DFT results

CdGa2Se4 [P-42m] was studied in hybrid DFT (HSE06), where its lowest optical phonon at the zone centre (negative if imaginary) equals 61.17 cm⁻¹.
SiGe [No. 156] (at 6 GPa) was studied in DFT (PBEsol), where its volume equals 20 Å³/atom.
cinnabar cadmium(II) telluride (+2.4% biaxial strain in the (10-10) plane) was studied in r²SCANh, where its calculated smallest direct gap equals 1.279 eV. Experimentally, unstrained CdTe (F-43m) has a band gap of 1.47 eV (300 K).
Within DFT (r2SCAN), kesterite-type Cu2ZnGeTe4 is found to have a lowest optical phonon at the zone centre (negative if imaginary) of 56.78 cm⁻¹, a mean lattice thermal conductivity at 300 K of 9.480 W/(m K), a lattice thermal conductivity across the c axis at 300 K of 9.554 W/(m K), a lattice thermal conductivity along the c axis at 300 K of 9.332 W/(m K) and a mean lattice thermal conductivity at 300 K with a single isotope of each element of 9.709 W/(m K). In experiments on Cu2ZnGeTe4 (I-4), the thermal conductivity is 3.8 W/(m K) (295 K, less the electrons' part, lattice part).
Within HLE16, Ba2ScAuO6 [No. 225] (remark: doubtful) is found to have an electron effective mass of 0.42 m_e.
hcp Ru [P63/mmc] was studied in DFT-LDA, where its elastic constant C13 equals 206.0 GPa, its elastic constant C33 equals 753.0 GPa, its elastic constant C44 equals 218.0 GPa, its Poisson's ratio (Hill average) equals 0.243, its longitudinal speed of sound in a polycrystal equals 7.262 km/s and its transverse speed of sound in a polycrystal equals 4.230 km/s. Experimentally, it has a C13 of 168 GPa (hexagonal, single crystal, 298 K), a C33 of 640.5 GPa, a C44 of 189.2 GPa (hexagonal, single crystal, 293 K, ultrasonic), a Poisson's ratio of 0.25 (hcp), a longitudinal speed of sound of 6.534 km/s (298 K) and a transverse speed of sound of 3740 m/s, or 3.74 km/s (hcp).
Mg5PdIn [No. 123] was studied in PET-OMat-S (machine-learned potential), where its volume equals 22 Å³/atom.
Sc2YN3 [P21/m] was studied in hybrid DFT (HSE06), where its calculated smallest direct gap equals 0.984 eV and its hole mass (harmonic mean over directions) equals 0.356 m_e.
Within DFT-LDA, Ba2Ir2RhAuB4 [No. 21] is found to have a density of states within about 0.2 eV of the Fermi level of 0.344 states/eV per atom.
Bi4Al3GaO12 [No. 2] was studied in DFT (r2SCAN), where its calculated band gap equals 3.0 eV.
PtAgBi2 [No. 164] was studied in HSEsol, where its calculated band gap equals 0.0 eV.
InGaN2 [P-4m2] was studied in hybrid DFT (HSE06) (remark: doubtful: it includes the strain energy of another functional's geometry), where its energy of mixing from GaN and InN in the F-43m structure equals 52.11 meV/atom.
Within DFT (r2SCAN), BaPdO3 [No. 12] is found to have a volume of 15 Å³/atom.
Within DFT-LDA, VSn [No. 139] is found to have a volume of 18 Å³/atom.
Rb2MnCl5Br [No. 107] was studied in SevenNet-l3i5 (machine-learned potential), where its elastic constant C44 equals 6.66 GPa, its Poisson's ratio (Hill average) equals 0.307, its longitudinal speed of sound in a polycrystal equals 2.469 km/s, its transverse speed of sound in a polycrystal equals 1.303 km/s and its elastic Debye temperature equals 140.0 K.
Within DFT (r2SCAN), cadmium diphosphide (CdP2) [No. 33] (-1% uniaxial strain along [010]) is found to have an energy relative to the unstrained cell of 0.440 meV/atom and a uniaxial stress, positive in tension of -0.605 GPa.